DFT results

crystal; space group; system; observed; functional; remark; result
Sc₆RuTe₂; No. 157; Se_Te center, 1-in-6 replacement; -; r²SCAN+SOC; -; density of states within about 0.4 eV of the Fermi level 0.865 states/eV per atom
Cd₃Zn₂S₃Se₂(100) surface; No. 44; 8.1 Å slab; -; r²SCAN; -; electron affinity 4.0 eV
μ-phase Ta₆Ni₇(101̄1) surface; -; 12.3 Å slab; -; r²SCAN; -; work function 4.3 eV
Co₃Pd₂Ni₃; No. 160; -; -; r²SCAN+rVV10; -; net moment 1.1 μB per atom
NaSeAsS; No. 9; Mg_Na center, 1-in-8 replacement; -; GGA-PBEsol; -; computed gap between filled and empty levels 0.000 eV
NbVIr₆; No. 187; -; -; r²SCAN; -; "density 18.79 g/cm³; mean distance to the nearest neighbour 2.701 Å; lattice constant a 5.489 Å; lattice constant c 4.393 Å; mean distance from V to its 12 nearest neighbours 2.723 Å; mean distance from Nb to its 12 nearest neighbours 2.735 Å"
Li₇NbO₆; No. 146; neutral V_Li center (site 2 of 3), supercell size: 28 atoms, reference: pure elements; -; PET-OMat-S+D3(BJ) (machine-learned potential); -; defect formation energy 3.9 eV
BZO (BaZrO₃); No. 148; -; -; HSE; -; hole mass (harmonic mean over directions) 2.846 m_e
SrCrF₄; No. 140; O_F center, 1-in-16 replacement; -; HSE; -; "lattice constant a 5.666 Å; lattice constant c 10.89 Å; mean distance from the doped site to its nearest neighbour 1.851 Å; change in volume per atom -2.040 %"
chalcopyrite AIS; -; Ru_In center, 1-in-8 replacement; -; HSE; doubtful: it includes the strain energy of another functional's geometry; substitution energy 2.9 eV
BaSrZn6In; P3m1; -; -; DFT-LDA; doubtful: the cell and its end members may not have kept one structure; energy of mixing from Sr2Zn6In and Ba2Zn6In in the P-3m1 structure 4.931 meV/atom
Zr₄TiIn₅(110) surface; No. 123; 4.4 Å slab; -; GGA-PBEsol; -; surface energy 1.5 J/m²
Y₃Co₃In; No. 63; -; -; r²SCAN; -; "lattice constant a 4.301 Å; lattice constant b 10.12 Å; lattice constant c 13.09 Å"
SrRh2SiAs; I4mm; neutral Si vacancy, 25-atom cell; -; r²SCAN; -; density of states within about 0.4 eV of the Fermi level 0.426 states/eV per atom
B₃N₂As; No. 155; O_N center (site 2 of 2), 25% O doping; -; r²SCAN+D3(BJ); -; "computed widest gap near the Fermi level 1.225 eV; computed gap between filled and empty levels 0.000 eV"
AgSn; No. 87; -; -; mTASK; -; density of states within about 0.2 eV of the Fermi level 0.328 states/eV per atom
HfRuCo₂B; No. 10; -; -; r²SCAN; -; "density of states within about 0.4 eV of the Fermi level 0.362 states/eV per atom; spin polarisation near the Fermi level -38.44 %; largest spin moment on one atom 0.763 μB"
YSc₂InN₄; No. 65; Ge_In center, 1-in-6 replacement; -; HSE; -; "computed widest gap near the Fermi level 1.750 eV; computed gap between filled and empty levels 0.000 eV"
ZrSnO4; I-4m2; (100) surface, 9.9 Å film; -; HISS+SOC; -; ionization potential 8.1 eV
Ag6AsPS6; R3; -; -; GGA-PBEsol; -; "mean electronic relative permittivity 9.244; long-wavelength refractive index (mean over directions) 3.040"
AuSn₅P₄(100) surface; No. 139; 5.9 Å slab; -; GGA-PBEsol; doubtful: the cell's symmetry or starting geometry may have kept it from a lower structure; distance between the film's outermost nuclei 3.947 Å
NaCl-type erbium monosulfide; -; -; -; GGA-PBEsol; not the ground state; net moment 1.1 μB per atom
K7NbAs4; Pmn21; Rb substituting for K (3-fold site), 1 in 14; undoped K7NbAs4 (Pmn21): band gap = 1.8 eV; HSE; -; "computed widest gap near the Fermi level 1.797 eV; computed gap between filled and empty levels 1.797 eV"
Au₆Ag₅Cu(001) surface; No. 71; 18.2 Å slab; -; HSE; doubtful: it includes the strain energy of another functional's geometry; surface energy 0.9 J/m²